First-principles data

| crystal | symmetry | system | functional | remark | heat of formation [eV per atom] | experiment |
|---|---|---|---|---|---|---|
| SrBr2 | Pnma, No. 62 | - | PBEsol | doubtful: it includes the strain energy of another functional's geometry | -2.30 | SrBr2 (P4/n): formation enthalpy -716 kJ/mol (298 K) |
| TaTi2C3 | Immm, No. 71 | - | PBEsol | doubtful: it includes the strain energy of another functional's geometry | -0.88 | - |
| Fe2B | I4/mcm, No. 140 | - | MACE-MPA-0 (machine-learned potential) | - | -0.30 | formation enthalpy -17 kcal/mol (298 K) |
| TiOBr | Pmmn, No. 59 | - | r²SCAN+D3(BJ) | - | -2.46 | - |
| Na3CuI4 | P-43m, No. 215 | - | PBE+D3 | - | -1.11 | - |
| ScInO3 | R3c, No. 161 | - | MACE-MPA-0+D3(BJ) (machine-learned potential) | - | -2.76 | - |
| phenacite-type Ge3N4 | - | - | PET-MAD-S 1.6+D3(BJ) (machine-learned potential) | - | -0.24 | Ge3N4 (phase not stated): formation enthalpy -15.1 kcal/mol, or -0.0935 eV/atom (298 K) |
| In4GaAs5 | R3m | - | PBE+D4 | doubtful: it includes the strain energy of another functional's geometry | -0.18 | - |
| Ti5MoN6 | C2/m, No. 12 | - | r2SCAN | - | -1.70 | - |
| Ca4Cl5F3 | P-43m, No. 215 | - | PET-MAD-S 1.6 (machine-learned potential) | - | -3.11 | - |
| NiPt | P-6m2, No. 187 | - | PET-OMat-S (machine-learned potential) | - | -0.02 | NiPt (P4/mmm): formation enthalpy -19 kJ/mol (298 K, calorimetry) |
| MgSn2ZnO4 | Cmmm, No. 65 | - | PBEsol | - | -1.24 | - |
| Ti2Te2P | R-3m, No. 166 | - | LDA | doubtful: it includes the strain energy of another functional's geometry | -0.98 | - |
| NbMo2Al | Ama2, No. 40 | - | PBEsol | - | -0.24 | - |
| SbTaSe4 | Cm, No. 8 | sheet, 1 layer | PBE+D3(BJ) | - | -0.27 | - |
| hexagonal LaH3O3 | - | - | LDA | - | -2.23 | formation enthalpy -1410 kJ/mol (298.15 K) |
| Al5P3As2 | R3m | - | PET-OMAD-S+D3(BJ) (machine-learned potential) | - | -0.44 | - |
| CsKMnH6 | F-43m, No. 216 | - | PBE | doubtful: it includes the strain energy of another functional's geometry | -0.23 | - |
| K2AgAuO4 | P-1 | - | r2SCAN | doubtful: it includes the strain energy of another functional's geometry | -0.72 | - |
| Ca2InN | Cmcm, No. 63 | - | PET-OMAD-S (machine-learned potential) | - | -0.78 | - |
| SnGe2SiO8 | P-1, No. 2 | - | r2SCAN | - | -2.03 | - |
| Zr3NbMoWN6 | Cm | - | optB88-vdW | - | -1.17 | - |
| HfGeTe4 | Cmc2_1, No. 36 | - | PBEsol | - | -0.47 | - |
| Li2Au3Sn | C2/m, No. 12 | - | SevenNet-0 (machine-learned potential) | - | -0.43 | - |
| Li2TaNbO6 | I4mm, No. 107 | - | PBEsol | - | -2.65 | - |
| WVS4 | P-6m2 | - | LDA | doubtful: it includes the strain energy of another functional's geometry | -1.05 | - |
| emplectite (CuBiS2) | - | - | PBEsol | - | -0.33 | formation enthalpy -138.2 kJ/mol (298 K, EMF) |
| Cd8SeS3Te4 | P3m1 | - | PBEsol | - | -0.45 | - |
| In2AlGaSb4 | Pm, No. 6 | - | LDA | - | -0.12 | - |
| Mg4SnGeSi2N8 | P1 | - | PBEsol | - | -0.89 | - |
| In2Si2O7 | C2/m | - | MACE-MPA-0 (machine-learned potential) | - | -2.41 | - |
| HfPbSi4N8 | P1, No. 1 | - | SevenNet-l3i5 (machine-learned potential) | - | -0.64 | - |